Simulation summary

- In3S4Se2Y3 (P1, triclinic): SOGGA average volume per atom 25.1 Å³ per atom
- ordered Hf0.8Ti0.2S0.8Se1.2 (P3m1, trigonal): vdW-DF3-opt1 average volume per atom 22.7 Å³ per atom
- HfInLu (P4/nmm, tetragonal): MACE-MPA-0 (machine-learned potential) average volume per atom 25.1 Å³ per atom
- AgAuZr6 (Pm-3, cubic): PET-MAD-S 1.6 (machine-learned potential) average volume per atom 21.1 Å³ per atom
- β-lithium orthotantalate: MACE-MPA-0 (machine-learned potential) average volume per atom 9.7 Å³ per atom; vs measured: volume = 9.43 Å³/atom (293 K, diffraction)
- C12H8AgN5O3 (C2, monoclinic), under an applied pressure of 2 GPa: HSE06+D3(BJ) average volume per atom 9.9 Å³ per atom; vs measured: C12H8AgN5O3 (C2) at ambient pressure: volume = 11.46 Å³/atom (293 K, diffraction)
- AuCo4Cu5Hf6 (Amm2, orthorhombic), -2.4% axial strain in the [001] direction: r2SCAN average volume per atom 15.4 Å³ per atom
- CuLu5S2Se6 (R3m, rhombohedral): PET-MAD-S 1.6 (machine-learned potential) average volume per atom 25.7 Å³ per atom
- AlAu2Zr (P63/mmc, hexagonal), -0.8% biaxial strain parallel to (0001): MACE-MPA-0 (machine-learned potential) average volume per atom 18.5 Å³ per atom
- Al2AsIn3N4 (Imm2, orthorhombic): PET-MAD-S 1.6 (machine-learned potential) average volume per atom 15.3 Å³ per atom
- boron monoselenide (BSe) (R-3m, rhombohedral), under an applied pressure of 2 GPa: HSE06+D3 average volume per atom 15.4 Å³ per atom
- CoSiV (R-3m, rhombohedral): r2SCAN-L average volume per atom 13.4 Å³ per atom; vs measured: CoSiV (Pnma): volume = 12.23 Å³/atom (293 K, diffraction)